Calculated properties

* tin platinum selenide (SnPtSe4) (space group C2/m, monoclinic), two-dimensional structure, 2 layers: PBE+D3(BJ) IP 5.3 eV
* CoPdSi2 (space group P21), (100) surface, 4.6 Å film: PBE work function Φ 4.7 eV
* ordered inverse spinel magnesium orthotitanate, F(O) defect (next to 3 Mg and 1 Ti), 1 in 16: PBE+U net spin magnetic moment per cell 1 μB, maximum atom-resolved spin moment 0.519 μB
* SnBiSbTe4 (space group C2/m, monoclinic), two-dimensional structure, 1 layer: PBE (remark: doubtful: it includes the strain energy of another functional's geometry) formation energy from the elements -0.2 eV atom⁻¹
* In5PAs4 (space group I-4m2): PBEsol modulus of rigidity (Hill average) 27.38 GPa, Hill Young's modulus E_H 70.92 GPa, second-order elastic constant C11 100.3 GPa, second-order elastic constant C12 27.24 GPa, second-order elastic constant C13 45.69 GPa, second-order elastic constant C33 80.95 GPa
* tantalum niobium carbide (TaNbC) (space group P3m1, trigonal): PBE unit-cell parameter a 3.129 Å, c 4.975 Å
* gallium aluminum arsenide (GaAl2As3) (space group P3m1, trigonal), (11-20) surface, 6.0 Å film: PET-OMAD-S+D3(BJ) (machine-learned potential) surface energy γ 1.0 J/m²
* lanthanum dodecaboride (LaB12) (space group Fm-3m, cubic), (0 0 1) surface, 11.4 Å film: PBE surface energy γ 3.2 J/m²
* zinc germanate (Zn2GeO4) (space group I-42d, tetragonal), (1 1 0) surface, 5.0 Å film: PBE electron affinity χ 5.4 eV
* Cu2SSe (space group P3m1, trigonal), V(Se) (q = 0) defect (site 1 of 3), 36-atom cell, from the pure elements: PBE E_f 1.6 eV
* w-indium(III) nitride, Pb(In) defect, 25% Pb: PBE+D3(BJ) (remark: doubtful) net spin magnetic moment per cell 0.091 μB, maximum atom-resolved spin moment 0.040 μB
* lutetium(III) selenide (Lu2Se3) (space group Immm, orthorhombic), (0 1 0) surface, 8.3 Å film: PBE0@PBE calculated band-gap energy 3.2 eV
* niobium tin sulfide (NbSnS2) (space group P63/mmc, hexagonal), As(Sn) defect, 1 in 8: revTPSS DOS near E_F (about ±0.4 eV) 0.315 states/eV per atom
* gallium aluminum arsenide (GaAl4As5) (space group R3m, rhombohedral): MACE-MPA-0 (machine-learned potential) average volume per atom 23 Å³ per atom
* beta-yttrium pyrosilicate (space group C2/m, monoclinic), V(Si) (q = 0) defect, 33-atom cell, from the pure elements: PBEsol E_f 14.3 eV
* MgZnSn2O6 (space group R3), neutral Zn vacancy, 40-atom cell: LDA net spin magnetic moment per cell 2 μB, maximum atom-resolved spin moment 0.169 μB
* Mg3Sb2P4 (space group P-43m, cubic): PBEsol formation energy from the elements -0.1 eV atom⁻¹
* C15 NaPt2 (space group Fd-3m), neutral Na vacancy, 24-atom cell: rSCAN (remark: doubtful) DOS near E_F (about ±0.4 eV) 0.444 states/eV per atom
* hafnium tungsten oxide (HfWO4) (space group P-1, triclinic), (1 0 0) surface, 5.0 Å film: LDA calculated minimum vertical band gap 0.355 eV
* Pt2PBr (space group R3m), sheet, 1 layer: PET-OMAD-S (machine-learned potential) (remark: doubtful: it includes the strain energy of another functional's geometry) formation energy from the elements -0.2 eV atom⁻¹
* rock-salt YN (space group Fm-3m), (001) surface, 17.2 Å film: HSE06@PBE IP 3.9 eV
* sinoite (disilicon dinitride oxide): PBE unit-cell parameter a 8.966 Å, lattice parameter b 5.550 Å, c 4.898 Å; vs observed: a = 8.843, b = 5.473, c = 4.835 Å (on the paper's own axes)
* LuNi2B2C (space group I4/mmm), (100) surface, 5.1 Å film: PW91 (remark: doubtful: it includes the strain energy of another functional's geometry) surface energy γ 2.2 J/m²
* (1 1 1) cubic silver(I) oxide surface, 8.3 Å film: PBE IP 5.2 eV